SnGe2Si3N8 (C2) (-0.8% biaxial strain in the (001) plane) was studied in r²SCAN, where its volume equals 10.9 A^3/atom.

Within WC, rock salt AlSb (No. 225) is found to have a density of states N(E) averaged over approximately EF ± 0.4 eV of 0.524 states/eV per atom.

In2GaAlO6 (P-6m2) was studied in GGA-PBEsol, where its density equals 6.229 g/cc, its mean distance to the closest neighbouring atom equals 1.964 Å, its unit-cell edge length a equals 3.293 Å, its unit-cell edge length c equals 11.98 Å and its mean bond length between the In site and its 6 nearest neighbours equals 2.183 Å.

Within GFN1-xTB (tight binding), GeC7 (No. 215) is found to have a volume of 7.1 A^3/atom.

Th2CoN3 (No. 71) was studied in GGA-PBEsol, where its E_form equals -1.44 eV/atom.

2H-WSe2 (ε_biax = +2.4% in the (0001) plane) was studied in PBE+D3(BJ) (remark: doubtful), where its static relative permittivity equals 13.5. Experimentally, unstrained WSe2 (P63/mmc) has a static permittivity of 9 (along c).

Within GGA-PBE, CdSnO3 (No. 155) (ε_biax = +3% in the (11-20) plane) is found to have a calculated Eg (direct) of 0.427 eV. As measured, unstrained CdSnO3 (Pnma) has an optical gap of 3.0 eV (at an unstated temperature).

Within PBE+U, TiO2 (No. 227) (ε_biax = +2.4% in the (001) plane) is found to have a CBM effective mass of 1.19 m₀. Experiment gives unstrained TiO2 (anatase, I41/amd) an electron mass of 1 m_e (smallest effective mass, slightly oxygen-deficient).

Within revPBE, Fe4P (No. 221) is found to have a density of states N(E) averaged over approximately EF ± 0.2 eV of 1.041 states/eV per atom, a spin polarization near EF of -62.17 % and a maximum spin magnetic moment on a single atom of 3.129 Bohr magnetons.

MgZnSc4O8 (No. 216) (+2.4% [001] uniaxial strain) was studied in GLLB-SC (remark: doubtful), where its orientationally averaged effective hole mass (harmonic average) equals 1.570 m₀.

Within PBEsol+U, RbNiI3 (No. 194) is found to have a magnetic moment per atom of 0.40 μB/atom.

InAlCdO4 (No. 160) was studied in r2SCAN+D3(BJ)-ATM, where its E_form equals -2.15 eV/atom.

NaLiMn2Se4 (No. 6) was studied in GGA-PBE (remark: doubtful: the average over energy may be far from the value at the Fermi level itself, and can even change the other way), where its density of states N(E) averaged over approximately EF ± 0.2 eV equals 0.419 states/eV per atom.

HfSiCSn (No. 25) was studied in GGA-PBE, where its E_form equals 0.39 eV/atom.

CuInC2O6 (No. 148) (ε_biax = +1.5% in the (0001) plane) was studied in GGA-PBE, where its ΔE vs. the undeformed cell equals 2.262 meV per atom and its average in-plane stress (tensile positive) equals 2.484 GPa.

rock salt NaF was studied in PBE+D3(BJ), where its bulk modulus B0 equals 52 GPa. In experiments on it, the bulk modulus is 46.7 GPa (villiaumite, isothermal, static compression).